Simulation summary

Experiment gives PbTiO3 (P4mm) a volume of 12.62 Å³/atom (298 K, diffraction). cubic PbTiO3 (input space group Pmmm, No. 47) was studied in PBE+U, where its average volume per atom equals 13 Å^3/atom. ordered Si0.5Ge0.5 in P63/mmc, hexagonal (ε_[11-20] = +1.2%, uniaxial) was studied in Tersoff (force field), where its E_strained − E_unstrained equals 1.371 meV/atom and its σ (uniaxial, tension positive) equals 1.730 GPa. Within HSE06 hybrid DFT, ordered InP0.5As0.25Sb0.25 in P-4m2, tetragonal ((001) biaxial strain, ε = +0.75%) is found to have a calculated minimum vertical band gap of 0.416 eV. ordered Ba0.5Sr0.5ZrO3 in Pmm2, orthorhombic (ε_[100] = -3%, uniaxial) was studied in DFT (PBEsol), where its average volume per atom equals 14 Å^3/atom. ordered CdTe0.75Se0.25 in P-43m, cubic ((111) biaxial strain, ε = +3%) was studied in HSE06@PBE, where its calculated band gap Eg equals 1.1 eV. TlReS4 in I41/amd was studied in DFT (PBE), where its average electron effective mass equals 0.75 m_0. Within PET-OMat-S (machine-learned potential), ordered Ga0.4Al0.6P0.6As0.4 in R3m, rhombohedral is found to have a bulk elastic modulus of 73 GPa. Within DFT (PBEsol), NbP in I41md, tetragonal ((001) biaxial strain, ε = +0.5%) is found to have a lowest zone-center optical phonon frequency (negative if imaginary) of 183.9 cm^-1. Experimentally, Na (P63/mmc) has a = 3.767, c = 6.154 Å (α, hP2, below 36 K). Within DFT (PBEsol), hcp Na (remark: doubtful: the k-mesh, or the interpolation on it, may be too coarse) is found to have a unit-cell edge length a of 3.685 Å, a length of lattice vector c of 6.190 Å and a mean NN distance of 3.685 Å. Within r2SCAN meta-GGA, ordered Sn0.5Ge1.5SiN4 in Pm, monoclinic (remark: doubtful) is found to have an orientationally averaged effective hole mass (harmonic average) of 1.545 m_0. Within PET-MAD-S 1.6 (machine-learned potential), AuIn4 in Ccce, orthorhombic ((010) biaxial strain, ε = -2%) is found to have an average volume per atom of 24 Å^3/atom. Ga7P2As5 in R3m, rhombohedral was studied in SevenNet-l3i5 (machine-learned potential), where its average volume per atom equals 23 Å^3/atom. vacancy-ordered double perovskite Cs2WCl6 was studied in AM05, where its density of states N(E) averaged over approximately EF ± 0.2 eV equals 1.429 states/eV per atom. In the lab, Ga0.25Al0.75N (alloy, wurtzite, P63mc) shows a band gap of 5.25 eV (film, 300 K, deep-UV photoluminescence). Within GW (G0W0 from PBE), ordered Ga0.25Al0.75N in P-4m2, tetragonal is found to have a calculated band gap Eg of 4.5 eV. A two-dimensional structure of AlInSeTe2 was studied in DFT (PBEsol), where its mean NN distance equals 2.768 Å, its z_max − z_min of the atomic positions equals 6.560 Å, its unit-cell edge length a equals 3.954 Å and its mean distance d_avg of the 6 nearest atoms from the Al site equals 2.749 Å. Experiment gives In0.5Al0.5N (alloy, wurtzite, P63mc) an optical gap of 2.56 eV (film, sputtered on sapphire, degenerate n-type 10^20-10^21 cm-3, Burstein-Moss shifted). ordered In0.5Al0.5N in R3m, rhombohedral was studied in HSE06 hybrid DFT, where its calculated minimum vertical band gap equals 1.939 eV. Within rev-vdW-DF2, GaBNP in P3m1, trigonal is found to have a ΔHf of 0.3 eV per atom. Within DFT (PBEsol), AuAg2Br3 in Cmcm, orthorhombic is found to have a density of 7.632 g cm⁻³, a mean NN distance of 2.685 Å, a unit-cell edge length a of 4.339 Å, a unit-cell parameter b of 22.19 Å, a length of lattice vector c of 5.897 Å and a d_avg (Br site to first-shell neighbours) of 2.773 Å. TiPtSi4 in Amm2, orthorhombic was studied in r2SCAN meta-GGA (remark: doubtful: it includes the strain energy of another functional's geometry), where its ΔHf equals -0.1 eV per atom. Within r2SCAN+rVV10, A15 V3Ge ((001) biaxial strain, ε = -4.5%) is found to have a density of states N(E) averaged over approximately EF ± 0.2 eV of 0.937 states/eV per atom. 1T-HfSe2 in P-3m1 (+0.75% shear strain between [11-20] and [0001]) was studied in PBE+D3(BJ), where its mean NN distance equals 2.666 Å, its min. Hf–1NN distance equals 2.666 Å and its longest center-to-vertex distance in the Hf coordination polyhedron equals 2.667 Å. GaBAs2 in P-4m2, tetragonal (fixed GaBP2 cell) was studied in DFT (PBEsol), where its single-crystal elastic constant C33 equals 268.1 GPa, its single-crystal elastic constant C44 equals 79.01 GPa, its Hill-averaged Poisson ratio equals 0.321, its longitudinal acoustic velocity (polycrystalline average) equals 6.530 km s⁻¹, its speed of sound (shear waves, polycrystal) equals 3.356 km s⁻¹ and its Debye temperature from elastic wave velocities equals 449.1 K. Zr5Al2C3 in R-3m, rhombohedral ((11-20) biaxial strain, ε = +0.8%) was studied in r2SCAN+D3(BJ), where its calculated band gap Eg equals 0.0 eV. ZrSi4GeN8 in I-4, tetragonal ((001) biaxial strain, ε = +0.8%) was studied in DFT (PBE), where its E_strained − E_unstrained equals 1.036 meV/atom and its average in-plane normal stress (+ tensile, − compressive) equals 1.884 GPa. Within SevenNet-0 (machine-learned potential), ordered BiGa0.5In0.5S3 in P-6m2, hexagonal (ε_[0001] = +3%, uniaxial) is found to have an average volume per atom of 26 Å^3/atom. Ru2NiGe2Si in P3m1 (at 9 GPa) was studied in DFT (PBEsol), where its unit-cell edge length a equals 4.118 Å, its length of lattice vector c equals 5.091 Å, its density equals 9.642 g cm⁻³, its mean NN distance equals 2.475 Å, its min. Ge–1NN distance equals 2.456 Å and its longest center-to-vertex distance in the Ge coordination polyhedron equals 2.969 Å. Ge3Si5 in Cm (+3% uniaxial strain along [100]) was studied in DFT-LDA, where its E_strained − E_unstrained equals 9.377 meV/atom and its σ (uniaxial, tension positive) equals 4.816 GPa. Ga4NPAs2 in P-42m (Imm2 order with 100% unlike pairs) was studied in PW91 (remark: doubtful: it includes the strain energy of another functional's geometry), where its total-energy difference E − E(ordered Amm2) equals -18.70 meV/atom. As measured, Ta2O5 (Amm2) has a band gap of 4.0 eV (powder, diffuse reflectance). Ta2O5 in Cmcm, orthorhombic was studied in HSE06 hybrid DFT, where its calculated minimum vertical band gap equals 4.669 eV. Ca3NiRhO6 in R-3c, rhombohedral was studied in r2SCAN meta-GGA, where its magnetization M equals 0.1 μB per atom. MgZn2-type Be2Cr was studied in DFT (PBE) (remark: doubtful), where its density of states N(E) averaged over approximately EF ± 0.4 eV equals 0.378 states/eV per atom. Within MACE-MPA-0 (machine-learned potential), CsInS2 in I4/mcm, tetragonal is found to have a Hill shear modulus of 11.14 GPa, a VRH-averaged elastic modulus E of 28.20 GPa, a single-crystal elastic constant C11 of 34.40 GPa, a single-crystal elastic constant C12 of 9.73 GPa, a single-crystal elastic constant C13 of 3.12 GPa and a single-crystal elastic constant C33 of 91.71 GPa.